Simulation summary

Task: estimate the DFT (LDA) result for an Au-on-Hg substitution in HgLi₂SnTe₄ (space group I4̄2m) (1 out of 4) (remark: doubtful: it includes the strain energy of another functional's geometry).
Answer: substitutional energy 1.42 eV

Q: What does DFT-PBEsol give for Li substituting for Zn in SrMg2Zn2Ge2 (space group R-3m) (1 in 8)?
A: The a-axis lattice constant is 4.448 Å, the c is 24.97 Å, the mean distance between the dopant and its 7 nearest neighbours is 2.794 Å and the per-atom volume change ΔV/V0 is 0.369 %.

Task: estimate the DFT-PBEsol result for Co₂Nb (space group P6₃/mmc).
Answer: total magnetic moment per atom 0.26 Bohr magnetons per atom

Task: estimate the DFT (LDA) result for a neutral Te vacancy (site 1 of 4) in Ge8SSe3Te4 (space group Pm) (32-atom cell, from the pure elements) (remark: doubtful: it includes the strain energy of another functional's geometry).
Answer: formation energy E_f 2.11 eV

Task: estimate the DFT-HSE06 result for a two-dimensional (2D) nanosheet of PtTe₂ (platinum ditelluride).
Answer: ionization energy 5.03 eV

Task: estimate the DFT-r2SCAN result for a neutral missing vanadium atom in FeGaSe₈V₃ (space group R3m) (periodic cell with 26 atoms) (remark: doubtful: the cells may differ in a second way, such as a distortion that only some of them made, so their differences needn't come from the stated change).
Answer: density of states within about 0.4 eV of the Fermi energy 0.337 states/eV per atom, spin polarization near the Fermi level 36.96 %, total magnetization of the cell 11 μ_B and largest on-site spin moment 2.772 μ_B

Q: What does DFT-PBEsol give for the (101̄0) surface plane of α-uranium(VI) oxide (space group P3̄m1) (9.8 Å thick)?
A: The computed VBM–CBM gap is 1.68 eV.
As measured, UO3 (P-3m1) has a band gap of 2.26 eV (film, UV-vis spectroscopy).

Task: estimate the SCAN+rVV10 result for the (100) surface of K2NaI3 (space group Immm) (9.5 Å film).
Answer: electron affinity (EA) 1.77 eV

Task: estimate the DFT-PBEsol result for InS₆Ti₃ (space group R3̄).
Answer: formation energy from the elements -1.28 eV per atom

Task: estimate the optB86b-vdW result for the (110) surface of VMoFe2 (space group P4/mmm) (7.7 Å film).
Answer: work function Φ 4.81 eV

Q: What does DFT-HSE06 give for the (110) surface plane of Ge₄MoTi (space group F222) (8.5 Å thick) (remark: doubtful: it includes the strain energy of another functional's geometry)?
A: The surface formation energy is 1.65 J/m2.

Task: estimate the r2SCAN+SOC result for the (100) surface of TaMo10 (space group C2/m) (5.6 Å film).
Answer: work function Φ 3.68 eV

Q: What does MS0 give for a neutral native In interstitial in AgIn₅La (space group P4/mmm) (periodic cell with 28 atoms)?
A: The density of states within about 0.4 eV of the Fermi energy is 0.421 states/eV per atom.

Task: estimate the DFT-HSE06 result for the (110) surface of ScNbO4 (space group C2/m) (11.1 Å film).
Answer: computed Eg^dir 5.193 eV
When bulk ScNbO4 (monoclinic wolframite-type, P2/c) is measured, the band gap is 4.8 eV (powder, UV-vis diffuse reflectance).

Task: estimate the DFT-PBEsol result for Fe₄MoTa (space group P3̄m1) (remark: doubtful).
Answer: polycrystalline transverse sound velocity 3.334 km s⁻¹ and θD from the mean sound velocity 482.6 K

Task: estimate the DFT-r2SCAN result for a S-on-B substitution in BPt₃ (space group P6₃22) (1 out of 6).
Answer: a-axis lattice constant 5.269 Å, c 4.703 Å, mean distance between the dopant and its 6 nearest neighbours 2.275 Å and per-atom volume change ΔV/V0 3.212 %

Q: What does DFT-r2SCAN give for a neutral missing Au atom (10-fold site) in Au₈CuSn₂ (space group Immm) (pure-element reservoirs, 33-atom supercell)?
A: The formation energy E_f is 0.63 eV.

Q: What does r2SCAN+rVV10 give for the (110) surface plane of In₅NiRh₄ (space group P4/mmm) (8.8 Å thick)?
A: The surface formation energy is 1.49 J/m2.

Task: estimate the DFT-r2SCAN result for Ge₂Mn₃ (space group R3̄m).
Answer: formation energy from the elements -0.08 eV per atom

Task: estimate the DFT (LDA) result for NbS₁₀Sn₂Ti₂ (space group C2/m).
Answer: density of states within about 0.4 eV of the Fermi energy 0.264 states/eV per atom

Q: What does DFT-PBEsol give for a Li-on-Mg substitution (next to 6 Mg and 8 Zn) in Mg₅PtZn₄ (space group P4/mmm) (1 out of 20)?
A: The substitutional energy is -0.19 eV.

Q: What does DFT-HSE06 give for an Au-on-Fe substitution in L12 Fe₃Ga (1 out of 24) (remark: doubtful: the cells may differ in a second way, such as a distortion that only some of them made, so their differences needn't come from the stated change)?
A: The density of states within about 0.4 eV of the Fermi energy is 0.376 states/eV per atom, the spin polarization near the Fermi level is -25.71 %, the total magnetization of the cell is 65.87 μ_B and the largest on-site spin moment is 3.127 μ_B.

Task: estimate the DFT-HSE06 result for the (110) surface plane of AgAu₂Zn (space group P4/mmm) (8.3 Å thick) (remark: doubtful).
Answer: density of states within about 0.2 eV of the Fermi energy 0.251 states/eV per atom

Q: What does DFT-PBEsol give for the (10-10) surface of AlGeO3 (space group P-31m) (4.2 Å film)?
A: The ionization energy is 6.60 eV.